[DD-RSH-CAM] chalcopyrite CuAlS2 in I-42d, No. 122, P_Cu defect, 1 in 8: calculated widest gap near the Fermi level = 2.610 eV, calculated gap between filled and empty levels = 2.610 eV; vs expt.: undoped CuAlS2 (chalcopyrite, I-42d): band gap 3.49 eV
[rev-vdW-DF2] ordered Cd0.125Zn0.875O in P3m1, No. 156, O_i× defect, 48-atom cell: calculated widest gap near the Fermi level = 0.335 eV, calculated gap between filled and empty levels = 0.335 eV
[HSE06] silver aluminum sulfide (AgAlS2) in P3m1, No. 156, Te_Al defect, 25% Te: calculated widest gap near the Fermi level = 0.733 eV, calculated gap between filled and empty levels = 0.000 eV; vs expt.: undoped AgAlS2 (I-42d): band gap 3.13 eV (single crystal, room-temperature gap)
[HSE06] RbCrSe2 in R-3m, neutral Li interstitial, 28-atom cell: calculated widest gap near the Fermi level = 1.222 eV, calculated gap between filled and empty levels = 0.315 eV, net spin moment of the cell = 22 μB, largest spin moment on one atom = 3.410 μB
[HSE06] Cd2SnGeP4 in I-4, No. 82, Pb_Sn defect, 1 in 4: calculated widest gap near the Fermi level = 1.227 eV, calculated gap between filled and empty levels = 1.227 eV
[PBEsol] ordered Cs0.75K0.25Cl in Cmmm, No. 65, Cs_K× defect, 32-atom cell: calculated widest gap near the Fermi level = 4.832 eV, calculated gap between filled and empty levels = 4.832 eV
[SCAN+rVV10] ScGa3Al2N6 in R3: calculated widest gap near the Fermi level = 3.055 eV, calculated gap between filled and empty levels = 3.055 eV
[r2SCAN] monoclinic Ga2S3, Mn_Ga defect (site 1 of 2), 1 in 24: calculated widest gap near the Fermi level = 2.016 eV, calculated gap between filled and empty levels = 0.157 eV; vs expt.: undoped Ga2S3 (Cc): band gap 2.8 eV
[HSE06] wurtzite-stannite Cu2ZnSnS4, As_S defect (site 3 of 3), 1 in 16: calculated widest gap near the Fermi level = 1.019 eV, calculated gap between filled and empty levels = 0.000 eV
[DD-r2SCANH] cadmium mercury zinc telluride (CdHgZn2Te4) in Pmm2, No. 25, Mg_Zn defect, 1 in 8: calculated widest gap near the Fermi level = 1.552 eV, calculated gap between filled and empty levels = 1.552 eV
[HSE06] CoAl2S4 in I41/amd (remark: not the ground state): calculated widest gap near the Fermi level = 2.232 eV, calculated gap between filled and empty levels = 2.232 eV, largest spin moment on one atom = 2.566 μB
[evGW0@r2SCAN] scheelite-type ZrSiO4: calculated widest gap near the Fermi level = 6.641 eV, calculated gap between filled and empty levels = 6.641 eV; vs expt.: ZrSiO4 (I41/amd): band gap 7.1 eV (estimate from synchrotron-excited luminescence spectra)
[DD-RSH-CAM] Sr3V2O8 in R-3m: calculated widest gap near the Fermi level = 7.226 eV, calculated gap between filled and empty levels = 7.226 eV; vs expt.: optical gap 3.75 eV (powder, diffuse reflectance edge)
[HSE06] Ba2SiS4 in P2_1/m, No. 11, S_Si× defect, 28-atom cell: calculated widest gap near the Fermi level = 2.134 eV, calculated gap between filled and empty levels = 2.134 eV
[HSE06] GaVO4 in Pnc2: calculated widest gap near the Fermi level = 3.559 eV, calculated gap between filled and empty levels = 3.559 eV
[HSE06] Ba2CuWO6 in I4/mmm (remark: doubtful): calculated widest gap near the Fermi level = 2.981 eV
[optPBE-vdW] ilmenite NiTiO3 in R-3, No. 148, Mg_Ni defect, 1 in 8 (remark: not the ground state): calculated widest gap near the Fermi level = 1.015 eV, calculated gap between filled and empty levels = 1.015 eV
[HSE06] ordered GeS0.5Te0.5 in Cc, No. 9, Te_i× defect, 32-atom cell: calculated widest gap near the Fermi level = 0.380 eV, calculated gap between filled and empty levels = 0.380 eV
[AM05] Hf2SnGeO8 in Pmmm, No. 47: calculated widest gap near the Fermi level = 1.655 eV, calculated gap between filled and empty levels = 1.655 eV
[HSE12s] Mg2Co3CuO8 in R3m: calculated widest gap near the Fermi level = 2.459 eV, calculated gap between filled and empty levels = 1.891 eV, largest spin moment on one atom = 1.077 μB
[HSE06] Sr2OI2 in Ibam, No. 72, Te_I defect, 1 in 12: calculated widest gap near the Fermi level = 2.351 eV, calculated gap between filled and empty levels = 1.429 eV, net spin moment of the cell = 1 μB, largest spin moment on one atom = 0.613 μB
[N12-SX] stannite Cu2CdSiTe4 in I-42m, Fe substituting for Cu, 1 in 8: calculated widest gap near the Fermi level = 1.165 eV, calculated gap between filled and empty levels = 1.165 eV, net spin moment of the cell = 3 μB, largest spin moment on one atom = 2.612 μB
[r2SCANh] WMo3S2Te6 in Cm, No. 8, V_Te× defect (site 3 of 6), 24-atom cell: calculated widest gap near the Fermi level = 0.345 eV, calculated gap between filled and empty levels = 0.345 eV
[PBEsol] Cd4SSeTe2 in Pmm2, No. 25: calculated widest gap near the Fermi level = 0.412 eV, calculated gap between filled and empty levels = 0.412 eV